Crystal; Symmetry; System; Method; Remark; Result; experiment
Co3Se4O10Cl2; C2/m; Fe substituting for Co (site 2 of 2), 1 in 6; CAM-B3LYP; doubtful: the cell isn't fully relaxed; "theoretical largest eigenvalue gap in the neighborhood of the Fermi level 6.589 eV; theoretical gap between the highest occupied and lowest unoccupied levels 6.589 eV; total spin magnetic moment of the cell 19 Bohr magnetons; largest atomic spin magnetic moment 3.592 Bohr magnetons"; -
CaB2F8; C2/m; -; rev-vdW-DF2; -; m_e* 0.79 m_e; -
rhombohedral Sc₂Te₃; R-3c, #167; -; SCAN+rVV10; -; directional harmonic mean hole mass ⟨1/m_h*⟩⁻¹ 0.151 m_e; -
D022 Al₃V; -; Si replacing vanadium (Si_V), substituted fraction x = 1/9; r2SCAN+SOC; -; substitution energy 3.64 eV; -
tetragonal Ga₃InN₄; P-4m2, #115; -; r2SCAN meta-GGA; -; "cell parameter a 3.258 Å; length of lattice vector c 9.297 Å"; -
Pt2NiZn; I4/mmm; (100) surface, 3.9 Å film; MACE-MPA-0 (machine-learned potential); -; specific surface energy 1.66 J m⁻²; -
tetragonal Sn₄Ir(1 0 0) surface; P4/nbm, #125; 12.7 Å thin film; TASK; -; electron work function 4.08 eV; -
trigonal GeSi₅C₅Sn; P3, #143; -; HSE06 hybrid DFT; -; "theoretical largest eigenvalue gap in the neighborhood of the Fermi level 2.585 eV; theoretical gap between the highest occupied and lowest unoccupied levels 2.585 eV"; -
orthorhombic Cu₂TlCsCl₄(0 1 0) surface; I222, #23; 11.9 Å thin film; HSE06 hybrid DFT; -; electron affinity 2.37 eV; -
D019 Co₃Mo; -; -; DFT-LDA; -; "D(E) averaged from about 0.4 eV below to about 0.4 eV above E_F 1.017 states/eV per atom; spin polarization around the Fermi energy -1.66 %; largest atomic spin magnetic moment 0.191 Bohr magnetons"; -
tetragonal Ga₂SeS₄; I4/m, #87; -; GGA-PBEsol; -; enthalpy of formation -0.46 eV per atom; -
tetragonal CrHf₂N₃(0 0 1) surface; I4/mmm, #139; 19.7 Å thin film; r2SCAN+rVV10; doubtful: it includes the strain energy of another functional's geometry; specific surface energy 1.45 J m⁻²; -
tetragonal Al₅Y₄La(1 0 1) surface; P4/mmm, #123; 10.6 Å thin film; GGA-PBEsol; -; specific surface energy 1.43 J m⁻²; -
Hf2ZrTiS8; P3m1; neutral Zr-on-Hf antisite (site 1 of 2), 36-atom cell; HSE06+D3(BJ); -; "theoretical largest eigenvalue gap in the neighborhood of the Fermi level 1.243 eV; theoretical gap between the highest occupied and lowest unoccupied levels 1.243 eV"; -
orthorhombic IrNb₂HfO₈; Cmmm, #65; neutral O self-interstitial (Oᵢ), cell size N_atoms = 24; PBEsol+DMFT; -; "largest paramagnetic-state d-shell local moment at long times 0.000 Bohr magnetons; largest instantaneous d-shell moment m_inst 1.393 Bohr magnetons"; -
tetragonal TaNaN₂(1 1 0) surface; I-42d, #122; 3.8 Å thin film; HSE06 hybrid DFT; -; specific surface energy 1.91 J m⁻²; -
tetragonal Hf₃B₂; P4/mbm, #127; -; GGA-PBEsol; -; enthalpy of formation -0.50 eV per atom; -
rutile VO₂; P4₂/mnm, #136; S replacing O (S_O), substituted fraction x = 1/16; WC; doubtful: it includes the strain energy of another functional's geometry; substitution energy 4.46 eV; -
Sr2CdTeO6; C2/m; (010) surface, 11.5 Å film; HSE06 hybrid DFT; -; theoretical minimum direct band gap 2.956 eV; bulk Sr2CdTeO6 (P21/c): band gap = 3.8 eV (powder, diffuse reflectance)
cubic SnInCu(1 1 0) surface; F-43m, #216; 4.5 Å thin film; r2SCAN meta-GGA; doubtful; D(E) averaged from about 0.2 eV below to about 0.2 eV above E_F 0.306 states/eV per atom; -
tetragonal LiRbSe(1 0 0) surface; P4/nmm, #129; 11.4 Å thin film; HSE06 hybrid DFT; -; theoretical electronic band gap 2.90 eV; -
YRuIrSi2; I-4m2; Pd substituting for Ru, 11.1% Pd; r2SCAN meta-GGA; -; D(E) averaged from about 0.4 eV below to about 0.4 eV above E_F 0.334 states/eV per atom; -
orthorhombic Mo₃WSe₆Te₂; Pmm2, #25; Sb replacing Te (Sb_Te), substituted fraction x = 1/4; PBEsol+DMFT; -; "largest paramagnetic-state d-shell local moment at long times 0.112 Bohr magnetons; largest instantaneous d-shell moment m_inst 1.770 Bohr magnetons"; -
Y3Cu9Al2; C2/m; -; HSEsol; -; D(E) averaged from about 0.4 eV below to about 0.4 eV above E_F 0.422 states/eV per atom; -